Simulation summary

[r²SCANh] Cu2GeS2Te [No. 44], at 12 GPa: computed smallest direct gap = 1.527 eV
[PBEsol] orthorhombic WP, +4.5% biaxial strain in the (001) plane, other dimensions held: lowest optical phonon at the zone centre (negative if imaginary) = 108.3 cm⁻¹
[r2SCAN] scandium indium yttrium nitride Sc2In2YN5 [No. 160]: computed band gap = 1.60 eV
[r2SCAN] Li2YO6I [R-3], at 16 GPa: lowest optical phonon at the zone centre (negative if imaginary) = 173.4 cm⁻¹, mean electronic relative permittivity = 3.428, long-wavelength refractive index (mean over directions) = 1.851, birefringence (extraordinary less ordinary index) = 0.024
[HSE06] Ba2ZnWO6 [Fm-3m], +3.6% biaxial strain in the (110) plane: volume = 14.0 Å³ per atom; vs experiment: unstrained Ba2ZnWO6 (Fm-3m): volume = 13.37 Å³/atom (diffraction)
[PET-OMat-S (machine-learned potential)] Sn2Ge3Se2Te3 [No. 160]: volume = 28.4 Å³ per atom
[HSE06] Pd-Ag-Cu compound Pd3AgCu2 [No. 164], +3.6% shear strain between [11-20] and [0001]: computed band gap = 0.00 eV
[r2SCAN] sodium indium oxide Na5InO4 [No. 10] (remark: doubtful): hole mass (harmonic mean over directions) = 3.559 m_e